Q: What does GGA-PBE give for Ge2InGa3S8 [C222] (on the lattice of Ge2BiGa3S8)?
A: The calculated band gap is 0.00 eV.

Task: estimate the r²SCAN result for Ba2Zr2N3F3 [P4mm].
Answer: calculated band gap 0.00 eV

Q: What does GGA-PBE give for GeSi3 [Fmm2] (remark: doubtful: the gap is so narrow that the bands may be crossed or inverted)?
A: The calculated band gap is 0.12 eV.

Task: estimate the HSE06 result for a 2D sheet of GeNBr (at the lattice parameters of TiNBr).
Answer: calculated band gap 2.42 eV

Q: What does GGA-PBE give for Tl2InGaF6 [Fm-3m]?
A: The calculated band gap is 2.04 eV.

Q: What does GGA-PBEsol give for PtCo3Sn2Si2 [Pm]?
A: The calculated band gap is 0.00 eV.

Q: What does optB88-vdW give for Ge3SnI8 [P3m1]?
A: The calculated band gap is 1.75 eV.

Q: What does PBE+D3(BJ) give for Ga2NAs [R3m] (uniaxial strain ∥ [1-100]: +1.5%)?
A: The calculated band gap is 0.00 eV.

Q: What does GW (G0W0 from LDA) give for HfSnS4 [P-3m1]?
A: The calculated band gap is 1.85 eV.

Task: estimate the r²SCAN result for SnS2 [Fd-3m].
Answer: calculated band gap 1.53 eV
Experimentally, SnS2 (P-3m1) has a band gap of 2.28 eV (single crystal, XPS and inverse photoemission).

Task: estimate the HSE06@PBE result for CsCl-type caesium auride [Pm-3m] (uniaxial strain ∥ [001]: +1.2%).
Answer: calculated band gap 1.23 eV
As measured, unstrained CsAu (Pm-3m) has an optical gap of 2.5 eV (strong excitonic absorption threshold, weaker absorption at lower energies, optical absorption).

Task: estimate the GGA-PBE result for SnSi3 [Fmm2] (remark: doubtful: the gap is so narrow that the bands may be crossed or inverted).
Answer: calculated band gap 0.07 eV